Calculated properties

| formula | symmetry | system | theory | cell volume per atom [Å³/atom] | measured |
|---|---|---|---|---|---|
| monoclinic CdSnGe2O7 | C2 | uniaxial strain ε = +1% along [100] | r2SCAN | 13.0 | - |
| double perovskite Sr2ZnWO6 | P2_1/c | ε_biax = +1.5% in the (001) plane | PBE | 13.1 | unstrained Sr2ZnWO6 (P21/c): volume = 12.52 Å³/atom (diffraction) |
| rhombohedral ZnGaAlO4 | R3m | - | PBEsol | 10.3 | - |
| trigonal SnGeSi2O8 | P3 | - | MACE-MPA-0 (machine-learned potential) | 18.4 | - |
| CsCl-type MgAu | - | - | EAM (force field) | 19.1 | volume = 17.31 Å³/atom (diffraction) |
| orthorhombic Ni5AuSn2 | Amm2 | - | PET-OMat-S (machine-learned potential) | 13.9 | - |
| orthorhombic Hf3ZrO8 | Cmmm | external pressure of 15 GPa | PBEsol | 10.1 | - |
| rock-salt AlN | - | external pressure of 6 GPa | PW91 | 8.3 | AlN (P63mc) at ambient pressure: volume = 10.43 Å³/atom (diffraction) |